First-principles data

With PBE+D3(BJ), we obtain for Ba3Ca2Bi3 (No. 115) a density of electronic states g(E) within roughly 0.2 eV on either side of the Fermi level of 0.628 states/eV per atom.
Calculations on ordered GaTe0.5Se0.5 (No. 160) with optB88-vdW yield a lowest optical phonon frequency at Γ (imaginary shown as negative) of 52.52 cm-1.
With PBE+U, we obtain for V3GeO8 (No. 5) a lattice parameter along the a axis of 10.79 Å, a unit-cell parameter b of 4.752 Å, a lattice parameter c of 4.838 Å and an interaxial angle β in the conventional cell of 111.2 deg.
With DFT-PBEsol, we obtain for TiTaCu6 (Pmm2) (+1.2% shear strain between [100] and [001]) a calculated energy gap of 0.00 eV.
Experiment gives K2SnBr6 (phase not stated) a formation enthalpy of -1218 kJ/mol (298 K). Calculations on K2SnBr6 (potassium hexabromostannate) (No. 128) with PET-MAD-S 1.6 (machine-learned potential) yield a ΔHf of -1.49 eV per atom.
With MACE-MPA-0 (machine-learned potential), we obtain for Mg2TiSiO6 (No. 146) a lowest optical phonon frequency at Γ (imaginary shown as negative) of 218.2 cm-1.
Calculations on Mn3Co3Ni4 (No. 99) with SCAN yield a density of electronic states g(E) within roughly 0.2 eV on either side of the Fermi level of 0.656 states/eV per atom, a degree of spin polarisation around EF of -48.91 % and a highest spin magnetic moment among all atomic sites of 3.567 Bohr magnetons.
Measurements on unstrained CdTe (F-43m) find a volume of 34.01 Å³/atom (diffraction). With DFT-PBEsol, we obtain for zinc-blende cadmium telluride (No. 216) (-2% biaxial strain in the (001) plane) a mean atomic volume of 33.7 Å³ per atom.